DFT results

## orthorhombic lead(II) metasilicate in Cmcm, orthorhombic
PBE+D3(BJ) results
remark: without LO-TO splitting
highest zone-center phonon frequency: 709 cm-1

## hexagonal KSrCO3F in P-6m2, hexagonal
PBE results
remark: without LO-TO splitting
highest zone-center phonon frequency: 1398 cm-1

## hexagonal molybdenum monophosphide in P-6m2, hexagonal, +2.4% biaxial strain in the (0001) plane, other dimensions held
PET-OMat-S (machine-learned potential) results
remark: without LO-TO splitting
highest zone-center phonon frequency: 380 cm-1
measured: unstrained MoP (P-6m2): highest zone-centre phonon = 409 cm⁻¹ (single crystal, Raman at room temperature)

## orthorhombic ordered Ge0.25Si0.75 in Imm2, orthorhombic
PBEsol results
remark: without LO-TO splitting
highest zone-center phonon frequency: 490 cm-1
measured: Ge0.25Si0.75 (diamond-type random alloy, Fd-3m): highest zone-centre phonon = 502 cm⁻¹ (film, 300 K, Raman scattering)

## trigonal ordered Mg0.5Zn0.5O in P3m1, trigonal, +1% biaxial strain in the (10-10) plane
PBE results
remark: without LO-TO splitting
highest zone-center phonon frequency: 510 cm-1

## rhombohedral ordered Na0.5Li0.5NbO3 in R3, rhombohedral, at 1.5 GPa
PBEsol results
remark: without LO-TO splitting
highest zone-center phonon frequency: 899 cm-1

## monoclinic IrPtGeSi in Pm, monoclinic
PET-OMAD-S (machine-learned potential) results
remark: without LO-TO splitting
highest zone-center phonon frequency: 403 cm-1

## HfSnO4 in Cmmm, -1.2% uniaxial strain along [001]
PET-MAD-S 1.6+D3(BJ) (machine-learned potential) results
remark: without LO-TO splitting
highest zone-center phonon frequency: 789 cm-1